Calculated properties

crystal	space group	system	observed	method	remark	result
wolframite-type NiMoO₄	-	Ta_Ni center, 1 in 4	undoped NiMoO4 (P2/c): band gap 1.7 eV (polycrystal, 295 K, optical reflectance edge)	r²SCAN	not the ground state; doubtful	computed largest Eg near the Fermi energy 0.784 eV; computed energy separation between the highest filled and lowest empty states 0.000 eV
Pt₅NiGeSi₂(100) surface	#119	5.8 Å film	-	HSE06	doubtful: it includes the strain energy of another functional's geometry	γ_surf 1.47 J m⁻²
Ir2Rh7	P-31m	-	-	HSE06	-	near-Fermi-level density of states (DOS, window half-width ≈ 0.4 eV) 0.892 states/eV per atom
IrRh₄(10-11) surface	#166	9.3 Å film	-	PBEsol	-	work function Φ 5.02 eV
Hf₂FeIn(110) surface	#123	10.7 Å film	-	LDA	-	work function Φ 4.32 eV
ordered Ba₁.₅Sr₀.₂₅Ca₁.₂₅Mg	#12	-	-	vdW-DF-cx	-	near-Fermi-level density of states (DOS, window half-width ≈ 0.4 eV) 1.109 states/eV per atom
L21 GdCu₂In	-	-	-	HSE06	-	magnetization M 1.78 μB/atom
CaPtGe	Imm2	-	CaPtGe (Pnma): volume 19.59 Å³/atom (diffraction)	r²SCAN	-	volume 19.8 Å³ per atom